Simulation summary

compound; symmetry; system; observed; method; remark; result
Na₆CS; P-6m2, No. 187; -; -; GGA-PBE; doubtful: the average over energy may be far from the value at the Fermi level itself, and can even change the other way; mean density of states in a window of roughly ±0.2 eV centred on E_F 0.224 states/eV per atom
Ti₂SiGe; C2/m, No. 12; -; -; revTPSS; -; calculated electronic band gap 0.00 eV
Ir3Ge7-type molybdenum antimonide; -; -; a = 9.568 Å (polycrystal, diffraction); GGA-PBE; -; "lattice parameter a 9.666 Å; theoretical density 8.387 g/cm³; average nearest-neighbor distance 2.827 Å; distance from molybdenum to the closest atom in its first coordination shell 2.814 Å; longest Mo–neighbour distance in the first coordination sphere 3.047 Å"
HgZnSSe; Pmm2, No. 25; (001) in-plane biaxial strain of -3%; -; GGA-PBEsol; -; "strain energy E_s 8.544 meV per atom; mean biaxial stress (tension positive) -1.917 GPa"
SiGeC₂; P-6m2, No. 187; (10-10) in-plane biaxial strain of -1.5%; -; GFN1-xTB (tight binding); without LO-TO splitting; maximum zone-center phonon frequency (no LO-TO splitting) 904 cm⁻¹
Sr₃Ba₃Cs₂; R3m, No. 160; under uniaxial strain of -1% in the [0001] direction; -; GGA-PBE; -; "lattice parameter a 7.242 Å; unit-cell edge length c 35.13 Å; theoretical density 2.937 g/cm³; average nearest-neighbor distance 4.372 Å; distance from cesium to the closest atom in its first coordination shell 4.357 Å; longest Cs–neighbour distance in the first coordination sphere 4.444 Å"
wurtzite MgO; P63mc; at 4.5 GPa; -; WC; -; direction-averaged hole mass m_h (harmonic mean) 0.881 m0
cubic double perovskite Pb₂ScSbO₆; -; (111) plane strained biaxially by -1.5%, remaining dimensions unchanged; -; GGA-PBE; doubtful: the cells may differ in a second way, such as a distortion that only some of them made, so their differences needn't come from the stated change; "average nearest-neighbor distance 2.159 Å; distance from antimony to the closest atom in its first coordination shell 1.986 Å; longest Sb–neighbour distance in the first coordination sphere 1.986 Å"
NbZr₂Hf₂O₁₀; R-3m, No. 166; -; -; MACE-MPA-0 (machine-learned potential); -; enthalpy of formation -3.34 eV/atom
In2SeS; R3m; -; -; PET-OMAD-S+D3(BJ) (machine-learned potential); -; enthalpy of formation -0.50 eV/atom
Ge2CO2; I-4m2; -; -; LDA; -; atomic volume 11.4 A^3/atom
ZnMgO₂; P4/mmm, No. 123; under uniaxial strain of -0.8% in the [110] direction; -; vdW-DF-cx; -; "strain energy E_s 0.438 meV per atom; applied uniaxial stress (σ > 0 for tension) -1.670 GPa"
δ-cesium lead iodide; Pnma, No. 62; -; volume 44.39 Å³/atom (293 K, diffraction); WC; -; atomic volume 43.8 A^3/atom
BiNaF₂Br₂; P4mm, No. 99; (001) plane strained biaxially by +2%, remaining dimensions unchanged; -; SevenNet-l3i5 (machine-learned potential); -; lowest optical phonon frequency at Γ (imaginary shown as negative) -54.24 cm⁻¹
SnSi₃Ge₄; P-4m2, No. 115; under uniaxial strain of +0.8% in the [001] direction; -; GGA-PBE; -; "lattice parameter a 4.052 Å; unit-cell edge length c 11.60 Å; theoretical density 4.301 g/cm³; average nearest-neighbor distance 2.470 Å; distance from germanium to the closest atom in its first coordination shell 2.443 Å; longest Ge–neighbour distance in the first coordination sphere 2.624 Å"
GaAg; R-3m, No. 166; -; -; GGA-PBE; doubtful; mean Fermi speed 10.75 10⁵ m/s
Co₂BaSbAsO₈; R3, No. 146; -; -; MACE-MPA-0 (machine-learned potential); -; lowest optical phonon frequency at Γ (imaginary shown as negative) 43.83 cm⁻¹
rock salt potassium bromide; -; -; band gap 7.4 eV (rock salt, mostly low-temperature values); HSE06@PBE; -; calculated electronic band gap 5.41 eV
ZrHf₃S₆Se₂; Pm, No. 6; -; -; LDA; -; calculated electronic band gap 0.24 eV
Ru₃Sr₂BaO₉; P4/mmm, No. 123; (100) in-plane biaxial strain of +0.8%; -; MACE-MPA-0 (machine-learned potential); -; "strain energy E_s 1.037 meV per atom; mean biaxial stress (tension positive) 1.591 GPa"
Zn₅MgO₆; R3, No. 146; -; -; rigid-ion Morse (force field); -; "Hill shear modulus 37.44 GPa; Young's modulus (Voigt–Reuss–Hill average) 103.4 GPa; single-crystal elastic constant C11 205.3 GPa; single-crystal elastic constant C12 135.5 GPa; single-crystal elastic constant C13 117.7 GPa; single-crystal elastic constant C33 166.6 GPa"
Al₄C₂Si; R3m, No. 160; -; -; r²SCAN; -; enthalpy of formation 0.15 eV/atom
α-Al2O3; R-3c; -3.6% biaxial strain in the (0001) plane; unstrained Al2O3 (corundum, R-3c): highest zone-centre phonon 751 cm⁻¹ (ceramic, Raman backscattering); GGA-PBE; without LO-TO splitting; maximum zone-center phonon frequency (no LO-TO splitting) 775 cm⁻¹
SnHf₃O₈; Cmmm, No. 65; -; -; r²SCAN; -; enthalpy of formation -3.28 eV/atom
Ni₃PtTi₄Si₄; Pm, No. 6; (001) in-plane biaxial strain of +2.4%; -; r²SCAN; -; "strain energy E_s 15.84 meV per atom; mean biaxial stress (tension positive) 7.591 GPa"
WAs; P6₃mc, No. 186; -; -; PET-MAD-S 1.6 (machine-learned potential); -; enthalpy of formation 0.49 eV/atom
BiPb₂ScO₆; Amm2, No. 38; -; -; GGA-PBE; -; atomic volume 15.2 A^3/atom
NiAs-type nickel(II) telluride; P6₃/mmc, No. 194; (0001) in-plane biaxial strain of -1%; unstrained NiTe (P63/mmc): volume 18.15 Å³/atom (diffraction); GGA-PBEsol; -; atomic volume 17.5 A^3/atom
B2 YMg; Pm-3m; -; -; r²SCAN; -; "mean density of states in a window of roughly ±0.2 eV centred on E_F 1.119 states/eV per atom; mean Fermi speed 3.444 10⁵ m/s"
thallium bismuth sulfide; P-6m2, No. 187; -; -; r²SCAN; -; "mean density of states in a window of roughly ±0.2 eV centred on E_F 0.232 states/eV per atom; mean Fermi speed 3.386 10⁵ m/s"
zirconium titanate; C2/m, No. 12; under uniaxial strain of +1.6% in the [010] direction; -; GGA-PBEsol; -; electron band mass 2.20 m0
titanium aluminide; P-6m2, No. 187; -; -; GGA-PBE; -; "mean density of states in a window of roughly ±0.2 eV centred on E_F 1.248 states/eV per atom; mean Fermi speed 2.943 10⁵ m/s"